First-principles data

r²SCAN-L gives ordered Zr0.5Ti0.5Te [P-6m2] (1 + 1 superlattice) a formation energy from the elements of -0.80 eV per atom.
PET-OMAD-S (machine-learned potential) predicts that Ti3Ta [Pmmn] (remark: doubtful: it relaxed to a cell whose proportions differ from the given one's by over 8%) has a formation energy from the elements of 0.04 eV per atom.
HSE06 predicts that NaLiLaBiSe4 [Pm] (2 + 2 superlattice) has a formation energy from the elements of -1.36 eV per atom.
PET-OMAD-S (machine-learned potential) gives Sc3Sb2Te [P-3m1] a formation energy from the elements of -1.10 eV per atom.
r2SCAN gives BeAlGaTe4 (beryllium aluminum gallium telluride) [P1] (2 + 2 superlattice) a formation energy from the elements of -0.48 eV per atom.
HSE06 predicts that MnCoSi [Pnma] (remark: doubtful) has a formation energy from the elements of -0.35 eV per atom.
SevenNet-0 (machine-learned potential) predicts that U2SbAsSe2 [P-4m2] (1 + 1 superlattice) has a formation energy from the elements of -0.93 eV per atom.
r2SCAN predicts that the Pt-Cu-In compound Pt2CuIn [I4/mmm] has a formation energy from the elements of -0.44 eV per atom.
r2SCAN gives Pb3SnTe4 (lead tin telluride) [C2/m] a formation energy from the elements of -0.45 eV per atom.
PBEsol predicts that the Ti-Mn-Cr compound Ti4MnCr [Cmme] (2 + 2 superlattice) has a formation energy from the elements of -0.07 eV per atom.
PBEsol gives Au4In4BiSb (gold indium bismuth antimonide) [P-3m1] (1 + 1 superlattice) a formation energy from the elements of -0.12 eV per atom.
SevenNet-l3i5 (machine-learned potential) predicts that the Au-Ti-Cu compound Au4TiCu [C2/m] (2 + 2 superlattice) has a formation energy from the elements of -0.23 eV per atom.
PBEsol predicts that D03 Fe3Ge has a formation energy from the elements of -0.15 eV per atom.
PBEsol gives Nb2SiB [P63/mmc] a formation energy from the elements of -0.60 eV per atom.
r2SCAN gives L12 TiPd3 a formation energy from the elements of -0.66 eV per atom. Experiment gives TiPd3 (P63/mmc) a formation enthalpy of -260 kJ/mol, or -0.6737 eV/atom (powder, direct synthesis calorimetry).
rev-vdW-DF2 predicts that GeSeS [Pc] (1 + 1 superlattice) has a formation energy from the elements of -0.30 eV per atom.
WC predicts that AgCu2I2Br2 [Cmm2] (1 + 1 superlattice) (remark: doubtful: it includes the strain energy of another functional's geometry) has a formation energy from the elements of -0.35 eV per atom.
PBEsol predicts that the Co-Cu compound CoCu3 [I4/mmm] has a formation energy from the elements of 0.18 eV per atom.
HSE06 predicts that BaScN3 [Pm-3m] has a formation energy from the elements of 0.39 eV per atom.
r2SCAN gives Sc2SeSF2 [Pmm2] (3 + 3 superlattice) a formation energy from the elements of -2.94 eV per atom.
PBEsol predicts that the Hf-Co-Ni-Pt compound Hf4Co2NiPt [P-1] (2 + 2 superlattice) has a formation energy from the elements of -0.62 eV per atom.
MACE-MPA-0 (machine-learned potential) gives BaSrAu2As2 [P-3m1] (1 + 1 superlattice) a formation energy from the elements of -0.93 eV per atom.
PBEsol gives HgAsP [Pmma] (1 + 1 superlattice) a formation energy from the elements of 0.06 eV per atom.
HSE06 predicts that Hf3Zr3Pt4Ni2 [P-1] (2 + 2 superlattice) has a formation energy from the elements of -0.99 eV per atom.